GAM run on delta-GaSe (P63mc) finished: harmonic mean of the directional hole effective masses = 0.280 mₑ [experiment: GaSe (P63mc): hole mass 1.33 m_e (film, 2 layers, in the basal plane, room-temperature ARPES)]
PBEsol run on ordered Hg0.25Zn0.75S (P3m1), (0001) plane strained biaxially by +2% finished: lowest optical phonon frequency at Γ (imaginary shown as negative) = 30.38 cm⁻¹
HSE06 run on Mg2Hg3ZnS6 (P3m1) finished: electron effective mass = 0.16 mₑ
HSE06 run on La3Cu2Sn4 (C2/m) finished: theoretical band-gap energy = 0.00 eV
LDA run on SnPtS4 (P2/m) (remark: doubtful: it relaxed to a cell whose proportions differ from the given one's by over 8%) finished: harmonic mean of the directional hole effective masses = 0.427 mₑ
RS-DDH run on orthorhombic KNbO3, pressure: 7.5 GPa finished: theoretical band-gap energy = 3.46 eV
HSEsol run on U2Co3Si (P6_3/mmc) finished: theoretical band-gap energy = 0.00 eV
PBEsol run on Rb2AuCuTe2 (C2/m) finished: electron effective mass = 0.30 mₑ
MACE-MPA-0 (machine-learned potential) run on TiTaNb3 (Fmm2) finished: lowest optical phonon frequency at Γ (imaginary shown as negative) = 31.75 cm⁻¹
EV93 run on MnNiSi4 (P4/mmm) finished: theoretical band-gap energy = 0.00 eV
BEEF-vdW run on TaRh2 (Cmmm) finished: DOS within ~0.2 eV of EF = 0.509 states/eV per atom
PBEsol run on NbV3O10 (P1) finished: volume = 12.5 Å3/atom
HSE06 run on Ag2ZnGeSSe3 (Cm) finished: ⟨dNN⟩ (Zn site, 4-fold coordination) = 2.473 Å
AM05 run on Ru4CoPtAl6 (P4/mmm), (001) plane strained biaxially by -1% finished: DOS within ~0.4 eV of EF = 0.592 states/eV per atom
rMS-RPBEl run on Co7Ga (I4/mmm) (remark: doubtful: it includes the strain energy of another functional's geometry) finished: formation enthalpy = -0.07 eV per atom
PBEsol run on Pd5ZnBi (P4/mmm) finished: B0 = 150 GPa
HISS run on MnCo3Pd (Imm2) finished: theoretical band-gap energy = 0.00 eV
HSE06+D3(BJ) run on C17H13F3O5S (P-1), pressure: 0.5 GPa (remark: doubtful: the cell isn't fully relaxed; without LO-TO splitting) finished: maximum zone-center phonon frequency (no LO-TO splitting) = 3266 cm⁻¹
LDA run on NbNiAs (P-62m) finished: elastic tensor component C33 = 268.8 GPa, elastic tensor component C44 = 100.7 GPa, Poisson's ratio (Voigt–Reuss–Hill average) = 0.339, polycrystalline P-wave velocity = 5.921 km s⁻¹, transverse wave speed cT in a polycrystalline solid = 2.920 km s⁻¹, Debye temperature (elastic) = 408.8 K
PBEsol run on BaZrO3 (I4/mcm) finished: average ε∞ = 4.943, direction-averaged n(0) = 2.223, extraordinary minus ordinary refractive index = 0.011 [experiment: BaZrO3 (Pm-3m): electronic permittivity 4]
HSE06+D3 run on Zr2TiS4Se2 (P3m1), +2% [11-20] uniaxial strain finished: theoretical minimum direct band gap = 0.717 eV, E_strained − E_unstrained = 3.257 meV per atom, stress along the uniaxial loading direction (positive for tension) = 2.341 GPa
r2SCAN+rVV10 run on Mo3Co2NiSi3 (P3m1), +2% [1-100] uniaxial strain finished: DOS within ~0.2 eV of EF = 0.512 states/eV per atom, E_strained − E_unstrained = 1.516 meV per atom, stress along the uniaxial loading direction (positive for tension) = 1.932 GPa
PBEsol+D3(BJ) run on ZnGaF5 (Immm) (remark: doubtful) finished: harmonic mean of the directional hole effective masses = 3.140 mₑ
OFR2 run on Sr2PtNiO6 (R-3), (11-20) plane strained biaxially by -1.5% finished: DOS within ~0.2 eV of EF = 0.450 states/eV per atom